Calculated properties

- baddeleyite-type hafnium oxide, at 2 GPa: AM05 V/N 11.3 A^3/atom; vs experiment: HfO2 (P21/c) at ambient pressure: volume 11.53 Å³/atom (diffraction)
- LaYMo₂N₆ (space group #6): r²SCAN minimum optical phonon frequency ω_min at the Γ point (imaginary modes negative) 55.20 cm-1, ε_∞ (isotropic average) 7.236, direction-averaged n(0) 2.690
- HfPbO₄ (space group #119): r²SCAN V/N 15.0 A^3/atom
- Cd2SnZn2Te5 (space group Imm2): DFT-LDA electron effective mass 0.22 m_e